Calculations on TeCl4 (C2/c) with r2SCAN0 yield a formation energy from the elements of -0.68 eV per atom. When it is measured, the formation enthalpy is -326.4 kJ/mol (298 K).
Calculations on NbSe3 (P21/m) with HSE06+D3 yield a formation energy from the elements of -0.81 eV per atom.
Calculations on Pb5Ge3O11 (P3) with revTPSS yield a formation energy from the elements of -1.40 eV per atom.
Calculations on double perovskite strontium yttrium tantalate with B3LYP yield a formation energy from the elements of -3.49 eV per atom.
With BLYP, we obtain for vacancy-ordered double perovskite rubidium hexabromotellurate(IV) a formation energy from the elements of -1.06 eV per atom.
With DFT-LDA, we obtain for mercuric potassium cyanide (No. 227) a formation energy from the elements of 0.06 eV per atom. In the lab, it shows a formation enthalpy of -32.2 kJ/mol, or -0.0303 eV/atom.
Calculations on Cs3Bi2I6Cl3 (No. 164) with RPBE (remark: it relaxed far from the starting structure) yield a formation energy from the elements of -1.14 eV per atom.
Calculations on C15 LaRh2 with r2SCAN+rVV10 yield a formation energy from the elements of -0.73 eV per atom.
Calculations on zirconium silicon sulfide (No. 129) with revPBE yield a formation energy from the elements of -1.16 eV per atom.
Calculations on CaZn2 (No. 74) with revPBE yield a formation energy from the elements of -0.29 eV per atom. In experiments on CaZn2 (Imma), the formation enthalpy is -22.5 kcal/mol (298 K).
Calculations on L12 CrPt3 (Pm-3m) with r2SCAN meta-GGA yield a formation energy from the elements of -0.34 eV per atom.
With HSEsol, we obtain for disodium telluride (No. 225) a formation energy from the elements of -1.04 eV per atom. Experimentally, it has a formation enthalpy of -343.2 kJ/mol.
Calculations on wurtzite cadmium(II) selenide (No. 186) with SCAN yield a formation energy from the elements of -0.70 eV per atom. When it is measured, the formation enthalpy is -140 kJ/mol (298 K, thermochemical tables).
With MS2, we obtain for K2NiF4-type Ba2ZrS4 a formation energy from the elements of -2.11 eV per atom.
With r2SCAN meta-GGA, we obtain for Cs2HgSn3Se8 (P212121) a formation energy from the elements of -0.73 eV per atom.
With r2SCAN0, we obtain for CsTbCdSe3 (No. 63) a formation energy from the elements of -1.71 eV per atom.